Y₃Ga₂Al₃N₈ (Pm) was studied in SCAN, where its calculated direct gap E_g,dir equals 2.296 eV.
Experimentally, Ga0.25Al0.75N (alloy, wurtzite, P63mc) has a band gap of 5.25 eV (film, 300 K, deep-UV photoluminescence). ordered Ga₀.₂₅Al₀.₇₅N (Pm) was studied in GW (G0W0 from PBE), where its calculated direct gap E_g,dir equals 5.027 eV.